Q: What does PBEsol give for Hf7V (space group P-6m2) (remark: doubtful)?
A: The electronic DOS in a window of about ±0.2 eV centered on the Fermi energy is 1.209 states/eV per atom.

Task: estimate the PBEsol result for orthorhombic Co$_2$Pd (space group Cmcm) (spins ferromagnetic).
Answer: formation energy 0.08 eV per atom

Task: estimate the rev-vdW-DF2 result for Li2Co3F8 (space group R-3m).
Answer: largest on-site spin moment 2.657 Bohr magnetons

Q: What does rigid-ion Morse (force field) give for tetragonal ordered Ba$_{0.5}$Sr$_{0.5}$ZrO$_3$ (space group I-42m)?
A: The C44 is 77.80 GPa, the polycrystalline Poisson's ratio ν (Hill average) is 0.244, the longitudinal sound velocity v$_l$ (polycrystalline) is 7.081 km/s, the isotropic aggregate V$_S$ is 4.121 km/s and the Debye temperature from elastic wave velocities is 558.0 K.

Q: What does MACE-MPA-0 (machine-learned potential) give for tetragonal HfNbSi$_2$O$_8$ (space group P-4m2)?
A: The lowest optical phonon frequency at Γ (imaginary shown as negative) is -167.3 cm⁻¹.

Task: estimate the PBEsol result for Ir2Ni2SiGe3 (space group Pm) (at 16 GPa).
Answer: mean atomic volume 13.0 Å³/atom

Q: What does PBEsol give for Pt (space group Fm-3m)?
A: The electronic DOS in a window of about ±0.2 eV centered on the Fermi energy is 1.791 states/eV per atom, the mean Fermi velocity ⟨v$_F$⟩ is 4.367 10⁵ m/s and the T$_m$ is 1832 K.
When it is measured, the melting point is 2046 K (fcc).

Q: What does LDA give for Ga3AlAs4 (space group Cm) (-4.5% biaxial strain in the (010) plane)?
A: The theoretical band-gap energy is 0.28 eV.
Measurements on Ga0.75Al0.25As (alloy, F-43m) find a band gap of 1.81 eV (film, 300 K, direct, reflectivity).

Q: What does GLLB-SC give for rhombohedral K$_4$CdP$_2$ (space group R-3m) (+3% uniaxial strain along [0001], other dimensions held)?
A: The theoretical band-gap energy is 2.94 eV.

Q: What does HSE06 give for rhombohedral BTO (-1.6% biaxial strain in the (10-10) plane)?
A: The theoretical band-gap energy is 3.55 eV.
As measured, unstrained BaTiO3 (tetragonal, P4mm) has a band gap of 3.2 eV (approximate).

Q: What does PBEsol give for tetragonal Li$_2$Ag$_3$ (space group I4/mmm) (+0.8% biaxial strain in the (001) plane)?
A: The mean atomic volume is 15.5 Å³/atom.

Task: estimate the revPBE result for MgZnSc4O8 (space group F-43m) (remark: doubtful: it includes the strain energy of another functional's geometry).
Answer: formation energy -3.03 eV per atom

Task: estimate the rev-vdW-DF2 result for trigonal Zn$_3$In$_2$S$_6$ (space group P3m1) (+1.5% uniaxial strain along [1-100]).
Answer: mean atomic volume 21.9 Å³/atom
In experiments on unstrained Zn3In2S6 (P3m1), the volume is 22.29 Å³/atom (diffraction).

Task: estimate the LDA result for Ruddlesden-Popper barium orthoplumbate (space group I4/mmm) (at 20 GPa).
Answer: theoretical smallest valence-to-conduction band gap at the same k-point 2.347 eV

Q: What does PBEsol give for monoclinic ordered Ge$_{0.1}$Si$_{0.9}$ (space group Cm) (+2% uniaxial strain along [010]) (remark: doubtful: the gap is so narrow that the bands may be inverted)?
A: The hole conductivity effective mass (directional harmonic mean) is 0.206 m₀.

Task: estimate the r2SCAN result for monoclinic Ru$_2$CoNiSi$_8$ (space group P2/m).
Answer: a 6.545 Å, unit-cell parameter b 3.801 Å, cell parameter along the c axis 6.977 Å, crystallographic density D$_x$ 5.477 g cm⁻³, ⟨d$_{NN}$⟩ 2.314 Å and angle between the a and c axes of the conventional cell 108.0 °